{"formula": "Cu4OS", "sg": "P-43m", "case": "(110) surface, slab thickness = 9.6 Å", "xc": "HSE06", "remark": "doubtful: the step to a band edge, which was taken from another method's bands, may not hold here", "calculated smallest valence-to-conduction band gap at the same k-point [eV]": 0.900}
{"formula": "2H-WSSe", "xc": "HSE06@PBE", "calculated smallest valence-to-conduction band gap at the same k-point [eV]": 2.137, "experiment": "WSSe (alloy, P63/mmc): optical gap 1.77 eV (1 layer, micro-photoluminescence peak)"}
{"formula": "ordered Sn0.5Si0.5O2", "sg": "P-421m", "case": "(100) surface, slab thickness = 9.1 Å", "xc": "PBE", "calculated smallest valence-to-conduction band gap at the same k-point [eV]": 1.844}
{"formula": "SnGeN2", "sg": "Ima2", "case": "(010) surface, 11.7 Å film", "xc": "GLLB-SC", "calculated smallest valence-to-conduction band gap at the same k-point [eV]": 1.545}
{"formula": "corundum-type In2O3", "sg": "R-3c", "xc": "HSE06@PBE", "calculated smallest valence-to-conduction band gap at the same k-point [eV]": 2.652, "experiment": "In2O3 (cubic, Ia-3): band gap 2.8 eV"}
{"formula": "Ga2AlAs3", "sg": "Imm2", "case": "(010) surface, 6.1 Å film", "xc": "HSE06@PBE", "calculated smallest valence-to-conduction band gap at the same k-point [eV]": 1.455}
{"formula": "low cristobalite (SiO2)", "case": "(001) surface, slab thickness = 5.3 Å", "xc": "HSE06@PBE", "calculated smallest valence-to-conduction band gap at the same k-point [eV]": 5.145, "experiment": "bulk SiO2 (P42/mnm): optical gap 8.75 eV (single crystal, 290 K, optical absorption threshold)"}
{"formula": "MgPb3I8", "sg": "P2/m", "case": "free-standing 2D crystal, thickness 1 layer", "xc": "PBE0@PBE", "calculated smallest valence-to-conduction band gap at the same k-point [eV]": 4.145}
{"formula": "MoSeTe", "sg": "P63mc", "case": "free-standing 2D crystal, 3-layer slab", "xc": "LDA", "calculated smallest valence-to-conduction band gap at the same k-point [eV]": 0.418}
{"formula": "AlOCl", "sg": "Pmmn", "case": "free-standing 2D crystal, 2-layer slab", "xc": "HSE06@PBE", "calculated smallest valence-to-conduction band gap at the same k-point [eV]": 7.614}
{"formula": "beta-Ge3N4", "case": "(0001) surface, slab thickness = 6.2 Å", "xc": "HSE06@PBE", "calculated smallest valence-to-conduction band gap at the same k-point [eV]": 2.189}
{"formula": "ferroelectric LiTaO3", "sg": "R3c", "case": "(11-20) surface, slab thickness = 10.3 Å", "xc": "HSE06@PBE", "calculated smallest valence-to-conduction band gap at the same k-point [eV]": 5.311, "experiment": "bulk LiTaO3 (R3c): smallest direct gap 4.9 eV (298 K)"}
{"formula": "Li3Bi", "sg": "P63/mmc", "case": "(0001) surface, 17.0 Å film", "xc": "HSE06+D3(BJ)", "calculated smallest valence-to-conduction band gap at the same k-point [eV]": 1.391}
{"formula": "YNbO4", "sg": "P2/c", "case": "(001) surface, slab thickness = 5.3 Å", "xc": "WC", "calculated smallest valence-to-conduction band gap at the same k-point [eV]": 4.101, "experiment": "bulk YNbO4 (monoclinic fergusonite, C2/c): band gap 4.56 eV (powder, 300 K, diffuse reflectance)"}
{"formula": "In4AlAs2Sb3", "sg": "R3m", "case": "(11-20) surface, slab thickness = 9.0 Å", "xc": "PBEsol", "calculated smallest valence-to-conduction band gap at the same k-point [eV]": 0.745}
{"formula": "BiSbTe3", "sg": "R3m", "case": "sheet, 3 layers", "xc": "PBE+D3(BJ)", "calculated smallest valence-to-conduction band gap at the same k-point [eV]": 0.345}
{"formula": "PbCdSSe", "sg": "R3m", "case": "(11-20) surface, slab thickness = 4.0 Å", "xc": "HSE06@PBE", "calculated smallest valence-to-conduction band gap at the same k-point [eV]": 2.945}
{"formula": "ZnO", "sg": "P42/mnm", "xc": "HSE06@PBE", "calculated smallest valence-to-conduction band gap at the same k-point [eV]": 2.589, "experiment": "ZnO (P63mc): band gap 3.25 eV (direct)"}
{"formula": "zinc-blende HfC", "sg": "F-43m", "case": "(110) surface, slab thickness = 7.1 Å", "xc": "r2SCAN", "calculated smallest valence-to-conduction band gap at the same k-point [eV]": 0.576}
{"formula": "MoSSe", "sg": "P-3m1", "xc": "LDA", "calculated smallest valence-to-conduction band gap at the same k-point [eV]": 1.585}
{"formula": "rucklidgeite (PbBi2Te4)", "xc": "HSE06", "calculated smallest valence-to-conduction band gap at the same k-point [eV]": 0.812}
{"formula": "GeBi2Se4", "sg": "R3m", "case": "free-standing 2D crystal, thickness 1 layer", "xc": "HSE03", "calculated smallest valence-to-conduction band gap at the same k-point [eV]": 0.700}
{"formula": "Al3P2As", "sg": "Pmn21", "case": "(100) surface, slab thickness = 5.9 Å", "xc": "RPBE", "calculated smallest valence-to-conduction band gap at the same k-point [eV]": 0.596}
{"formula": "rock-salt BaTe", "sg": "Fm-3m", "xc": "r2SCAN", "calculated smallest valence-to-conduction band gap at the same k-point [eV]": 2.212}
{"formula": "chalcopyrite CuInSe2", "case": "(110) surface, slab thickness = 4.2 Å", "xc": "PBEsol", "calculated smallest valence-to-conduction band gap at the same k-point [eV]": 1.208, "experiment": "bulk CuInSe2 (chalcopyrite, I-42d): band gap 1.0 eV (298 K)"}
{"formula": "Rh2S3", "case": "film, in (0001) orientation,, thickness of about 8 Å, with substitution of the outermost Rh by In", "xc": "WC", "calculated smallest valence-to-conduction band gap at the same k-point [eV]": 1.028}
{"formula": "zinc-blende GaP", "sg": "F-43m", "case": "(110) surface, slab thickness = 11.5 Å", "xc": "PBE0@PBE", "calculated smallest valence-to-conduction band gap at the same k-point [eV]": 3.103, "experiment": "bulk GaP (F-43m): smallest direct gap 2.78 eV (298 K, at zone centre)"}
{"formula": "TlYS2", "sg": "R-3m", "xc": "HSE06@PBE", "calculated smallest valence-to-conduction band gap at the same k-point [eV]": 3.275}
{"formula": "ordered Si0.5Sn0.5", "sg": "Pmm2", "case": "(100) surface, 10.7 Å thick hydrogen-passivated film", "xc": "HSE06", "calculated smallest valence-to-conduction band gap at the same k-point [eV]": 1.490}
{"formula": "K4NaCl5", "sg": "I4/m", "case": "(001) surface, 9.2 Å film", "xc": "PBEsol", "calculated smallest valence-to-conduction band gap at the same k-point [eV]": 4.976}
{"formula": "ordered Hg0.4Zn0.6S", "sg": "R3m", "case": "(11-20) surface, slab thickness = 5.9 Å", "xc": "HSEsol", "calculated smallest valence-to-conduction band gap at the same k-point [eV]": 2.720}
{"formula": "BiSbSeTe2", "sg": "R3m", "case": "free-standing 2D crystal, thickness 1 layer", "xc": "HSE06", "calculated smallest valence-to-conduction band gap at the same k-point [eV]": 1.454}